Simulation summary

| Compound | Symmetry | System | measured | Functional | Remark | Result |
|---|---|---|---|---|---|---|
| Ta2FeIr2NiZn2 | P-4m2 | neutral Ni vacancy, 32-atom cell | - | BEEF-vdW | - | density of states N(E) averaged over approximately E$_{F}$ ± 0.4 eV 0.551 states/eV per atom |
| β-Si3N4 | P63/m | Rh substituting for Si, 1 in 18 | - | HISS | - | calculated energy of the lowest unoccupied state relative to the highest occupied state 2.400 eV; net spin magnetization integrated over the cell 1 μ_B; max. atomic spin moment m$_{s}$ 0.465 μ_B |
| monoclinic Ca$_{2}$Cu$_{2}$Ga | C2/c | (010) face, 8.3-Å-thick slab | - | DFT-PBEsol | - | density of states N(E) averaged over approximately E$_{F}$ ± 0.2 eV 0.636 states/eV per atom |
| orthorhombic RbMnO$_{4}$ | Pnma | (001) face, 7.6-Å-thick slab | - | optPBE-vdW | - | calculated band gap 2.35 eV |
| Pt3Al | Pm-3m | Cr substituting for Al, 1 in 8 | - | OFR2 | doubtful: it includes the strain energy of another functional's geometry | substitutional energy 1.88 eV |
| trigonal TaNbC | P3m1 | vanadium substitutional on Nb, doped with 25% vanadium | - | DFT-HSE06 | - | density of states N(E) averaged over approximately E$_{F}$ ± 0.4 eV 0.244 states/eV per atom |
| trigonal Ti$_{3}$MoAl$_{2}$ | P$\bar{3}$m1 | (10$\bar{1}$0) face, 11.6-Å-thick slab | - | DFT-HSE06 | - | workfunction 4.01 eV |
| orthorhombic TiRuIr$_{2}$O$_{8}$ | Imm2 | - | - | DFT-PBEsol | - | density of states N(E) averaged over approximately E$_{F}$ ± 0.4 eV 0.484 states/eV per atom; isotropic shear modulus μ (Hill approximation) 95.31 GPa; E$_{VRH}$ 256.5 GPa; highest zone-center phonon frequency of the computed cell 743.8 1/cm; RuIrO$_{4}$–TiIrO$_{4}$ mixing energy (I41md endmembers as reference) 17.46 meV per atom; Poisson's ratio (Voigt–Reuss–Hill average) 0.345 |
| monoclinic In$_{3}$Al$_{3}$S$_{2}$Te$_{4}$ | Cm | - | - | rev-vdW-DF2 | - | ΔE$_{f}$ -0.44 eV per atom |
| tetragonal Ti$_{4}$MoIr$_{3}$ | I4/mmm | neutral Ir on the Mo site, 32-atom supercell, referenced to the pure elements | - | DFT-PBEsol | - | energy of formation 0.08 eV |
| tetragonal SrAg$_{2}$GaSn | I4mm | Cu substitutional on Ag, on 1 of 10 sublattice sites | - | DFT-r2SCAN | - | density of states N(E) averaged over approximately E$_{F}$ ± 0.4 eV 0.410 states/eV per atom |
| LaRhSiN | P4/nmm | (100) surface, 4.0 Å film | - | SevenNet-l3i5 (machine-learned potential) | - | γ$_{surf}$ 1.00 J m-2 |
| orthorhombic W$_{3}$GeSi$_{5}$ | Fmm2 | - | - | DFT-PBEsol | - | density of states N(E) averaged over approximately E$_{F}$ ± 0.4 eV 0.147 states/eV per atom |
| Cd4HgSTe4 | R3m | (11-20) surface, 6.8 Å film | - | HISS | - | electron affinity χ 3.65 eV |
| monoclinic AuInTe$_{2}$ | P2$_{1}$ | - | - | DFT-PBEsol | - | V/N 28.5 Å3/atom |
| triclinic In$_{6}$AlP$_{5}$Sb$_{2}$ | P1 | Ge substitutional on Sb (site 1 of 2), on 1 of 4 sublattice sites | - | DFT-HSE06 | doubtful: it includes the strain energy of another functional's geometry | substitutional energy 0.89 eV |
| tetragonal HfFeGa$_{5}$ | P4/mmm | - | - | DFT-r2SCAN | - | lattice parameter along the a axis 4.070 Å; unit-cell edge length c 6.623 Å; density 8.822 g/cm3; mean distance to the closest neighbouring atom 2.539 Å; average distance from Hf to its 12 nearest neighbors 2.876 Å |
| monoclinic Sr$_{2}$Pd$_{2}$Zn$_{3}$ | C2/m | (110) face, 11.4-Å-thick slab | - | r2SCAN+D3(BJ)-ATM | - | density of states N(E) averaged over approximately E$_{F}$ ± 0.2 eV 0.461 states/eV per atom |
| hexagonal perovskite Ba$_{5}$Nb$_{4}$O$_{15}$ | - | Te substitutional on Nb (6-fold site), on 1 of 4 sublattice sites | Ba5Nb4O15 (P-3m1): optical gap = 3.91 eV (at an unstated temperature, from the onset of diffuse reflectance, on a powder) | DFT-PBEsol | - | calculated widest DOS gap near the Fermi level E$_{F}$ 1.518 eV; calculated energy of the lowest unoccupied state relative to the highest occupied state 0.032 eV |
| trigonal LaAgCdP$_{2}$ | P3m1 | neutral P on the Cd site, 30-atom simulation cell | - | DFT-PBEsol | doubtful | calculated widest DOS gap near the Fermi level E$_{F}$ 0.329 eV |
| CaLa2O2 | I4/mmm | - | - | DFT-PBEsol | - | bulk elastic modulus 30 GPa |
| hexagonal VSn$_{2}$ | P6$_{4}$22 | (0001) face, 4.9-Å-thick slab | - | DFT-HSE06 | - | calculated band gap 0.00 eV |
| ZnIn2SnO6 | R3 | - | - | DD-r2SCANH | - | calculated widest DOS gap near the Fermi level E$_{F}$ 3.919 eV; calculated energy of the lowest unoccupied state relative to the highest occupied state 3.919 eV |
| hexagonal Y$_{8}$Ru | P$\bar{6}$2m | neutral Y vacancy (14-fold site), 27-atom simulation cell | - | HSEsol | - | density of states N(E) averaged over approximately E$_{F}$ ± 0.4 eV 0.970 states/eV per atom |
| trigonal Sc$_{4}$InAlN$_{6}$ | P3m1 | Hg substitutional on In, on 1 of 4 sublattice sites | - | DFT-HSE06 | doubtful: it includes the strain energy of another functional's geometry | substitutional energy 4.22 eV |
| thortveitite (Sc2Si2O7) | C2/m | Lu substituting for Sc, 1 in 6 | - | SG4 | - | substitutional energy -0.13 eV |
| trigonal Mg$_{3}$Pd$_{4}$Al$_{2}$ | P$\bar{3}$m1 | (0001) face, 8.4-Å-thick slab | - | DFT-r2SCAN | - | γ$_{surf}$ 0.91 J m-2 |
| monoclinic LiCrBr$_{4}$ | P2/m | free-standing 2D crystal, 2-layer-thick film | - | LDA+U | - | ionization energy 6.67 eV |
| monoclinic HfMoZr$_{4}$N$_{6}$ | Pm | - | - | DFT-r2SCAN | - | density 8.589 g/cm3; mean distance to the closest neighbouring atom 2.234 Å; lattice parameter along the a axis 5.554 Å; cell length b 3.215 Å; unit-cell edge length c 7.832 Å; angle β between the conventional lattice vectors a and c 90.02 deg |
| double perovskite Ca$_{2}$OsInO$_{6}$ | - | Ga substitutional on In, on 1 of 4 sublattice sites | - | DFT-PBEsol | not the ground state | substitutional energy -0.55 eV |
| cubic Ca$_{12}$SnSi$_{3}$O$_{4}$ | Im$\bar{3}$m | - | - | DFT-PBEsol | - | V/N 20.7 Å3/atom |
| monoclinic TiAl$_{2}$Cl$_{8}$ | C2/c | Nb substitutional on Ti, on 1 of 4 sublattice sites | - | r2SCAN+D3(BJ) | - | lattice parameter along the a axis 17.02 Å; cell length b 7.524 Å; unit-cell edge length c 11.78 Å; average distance from the impurity site to the 6 nearest atoms 2.591 Å; change in cell volume per atom 0.163 % |